DFT results

formula; symmetry; system; functional; remark; result; expt.
Hg3Zn2Te5; F222; As substituting for Te (site 2 of 3), 1 in 15; DFT-PBEsol; -; substitution energy 0.9 eV; -
TiAu2Cu; P4/mmm; (110) slab, 6.3 Å film; BEEF-vdW; -; "density of states within about 0.2 eV of the Fermi level 0.656 states/eV per atom; spin polarisation near the Fermi level 34.85 %; largest spin moment on one atom 0.792 μB"; -
CaLa2Zn; Immm; (001) slab, 18.4 Å film; DFT (LDA); -; work function 2.7 eV; -
BaMg; -; (101) film, about 12 Å thick, with La for the outermost Ba; DFT (r2SCAN); -; density of states within about 0.2 eV of the Fermi level 1.104 states/eV per atom; -
monoclinic Ni3Se4; -; -; DFT (r2SCAN); -; "lattice constant a 12.05 Å; lattice constant b 3.625 Å; lattice constant c 6.145 Å; density 7.033 g/cm³; mean distance to the nearest neighbour 2.411 Å; β of the conventional cell 120.1 °"; a = 12.15 Å (powder, diffraction, on the paper's own axes), density = 6.88 g/cm³ (wilkmanite)
YGe2TaO8; I-4; neutral Ge vacancy (site 2 of 2), 24-atom cell; LAK; -; computed gap between filled and empty levels 1.207 eV; -
Sc3HfC2Sb2; P3m1; (11-20) slab, 8.4 Å film; r²SCAN+SOC; -; work function 3.7 eV; -
TaNbMoMn; F-43m; (110) surface, 4.4 Å film; DFT (r2SCAN); doubtful; density of states within about 0.2 eV of the Fermi level 1.177 states/eV per atom; -